r²SCAN run on FeLaO₆SrTc [#7] finished: theoretical smallest direct gap = 1.08 eV
r²SCAN run on KMn2HS2 [P4/mmm] finished: maximum local magnetic moment = 3.64 μ_B, saturation magnetization = 0.00 T, energy of the lowest non-ferromagnetic order relative to the ferromagnetic state = -373 meV per magnetic atom
r²SCAN run on CdI2-type vanadium diiodide [#164] finished: density = 4.95 g/cm3, cohesive energy Ec = 3.26 eV/atom; vs observed: density = 5 g/cm³ (CdI2 type, 293 K, pyknometry), cohesive energy = 3.4 eV per atom (heats of formation)
HSE06 run on Na₂NiS₂ [#72] finished: theoretical smallest direct gap = 2.22 eV
r²SCAN run on Ca₂Ni₇ [#166] finished: formation energy from the elements = -0.10 eV/atom
r2SCAN+rVV10 run on LaTeI [Pnma], no spin finished: theoretical band gap = 1.77 eV
r²SCAN run on CsRb3Hg2F4 [P4mm] finished: V/N = 25.9 A^3/atom
r2SCAN+rVV10 run on Co5O8 [F-43m] finished: maximum local magnetic moment = 2.63 μ_B, saturation magnetization = 0.47 T, magnitude of the spin polarisation P at the Fermi energy = 100 %, energy of the lowest non-ferromagnetic order relative to the ferromagnetic state = 36 meV per magnetic atom
PBEsol+DMFT at 600 K with a fixed double counting run on ScMnAl [P4122], double counting: fixed, kelvin: 600 finished: percentage of magnetic-ion-derived states at the poorer edge of the DMFT gap Eg, reported as 0 if Eg is zero or set by a wide band = 0.0 %
r2SCANh run on HgO₅Si₂ [#35] finished: V/N = 15.0 A^3/atom
r²SCAN run on Nd2CoCrO6 [P21/c] finished: V/N = 11.2 A^3/atom
r2SCAN+rVV10 run on Mg₃Mn₂O₈V₂ [#12] finished: total magnetic moment per atom = 0.00 μ_B/atom
r²SCAN run on Cu₆S₈SnW [#115] finished: density = 5.21 g/cm3, formation energy with respect to competing phases = 51 meV/atom, cohesive energy Ec = 4.08 eV/atom; vs observed: Cu6S8SnW (kiddcreekite, cubic, F-43m): density = 4.934 g/cm³ (calculated from X-ray cell)
r²SCAN run on Cu₂NaS₂ [#139] finished: density = 4.09 g/cm3, cohesive energy Ec = 3.55 eV/atom, total DOS at the Fermi energy = 0.596 per eV per atom
r2SCAN+D4 run on H₄P₂S [#63] finished: formation energy from the elements = -0.06 eV/atom
PBE run on CeP₂Tc₂ [#139] finished: total magnetic moment per atom = 0.00 μ_B/atom
r²SCAN run on Nowotny–Juza AsLiMg finished: formation energy from the elements = -0.89 eV/atom
LDA run on barium zirconate (BaZrO₃) [#167] finished: density = 6.46 g/cm3; vs observed: BaZrO3 (cubic, Pm-3m): density = 6.26 g/cm³ (theoretical (X-ray) density)
r2SCAN+U run on MnO₅V₄ [#2] finished: total magnetic moment per atom = 0.00 μ_B/atom
HSE06 run on LiGaSe2 [I-42d] finished: theoretical smallest direct gap = 3.06 eV; vs observed: band gap = 3.4 eV (powder, optical band gap)
r2SCAN+rVV10 run on Ag3SbS3 [Cc] finished: V/N = 22.1 A^3/atom; vs observed: Ag3SbS3 (R3c): volume = 21.94 Å³/atom (diffraction)
r²SCAN run on BMn₄ [#140] (remark: the magnetic order is undecided) finished: maximum local magnetic moment = 3.71 μ_B, saturation magnetization = 0.10 T, magnitude of the spin polarisation P at the Fermi energy = 90 %
r²SCAN run on CsNaO₃Sn [#63] finished: V/N = 17.2 A^3/atom
r2SCAN fit to orders, Monte Carlo run on KO₃Ru [#148], transition: Néel finished: T_N from exchange constants fitted to spin-configuration energies = 363 K
PBE run on OsTa₂ [#164] finished: V/N = 16.7 A^3/atom
r²SCAN run on Cr₃KS₃ [#176] finished: formation energy from the elements = -0.98 eV/atom
HSE06 run on LaAuS2 [P21/c] finished: theoretical smallest direct gap = 2.66 eV
G0W0@r2SCAN (with r2SCAN's spin-orbit coupling added) run on Lu₂O₅RbSc [#160] finished: theoretical minimum direct band gap (G0W0+SOC) = 4.88 eV, theoretical difference between the direct and fundamental band gaps (G0W0+SOC) = 0.00 eV
HSE06 run on villiaumite (sodium fluoride) finished: theoretical smallest direct gap = 8.47 eV, density = 2.80 g/cm3, formation energy with respect to competing phases = -640 meV/atom; vs observed: band gap = 11.0 eV, density = 2.79 g/cm³ (villiaumite, cubic)
r²SCAN run on FeTe₄Zn₃ [#115] finished: V/N = 28.5 A^3/atom
HSE06 run on F₈PaSc [#89] finished: theoretical smallest direct gap = 6.28 eV
r2SCAN0 run on LiPO3 [C2221] finished: total magnetic moment per atom = 0.00 μ_B/atom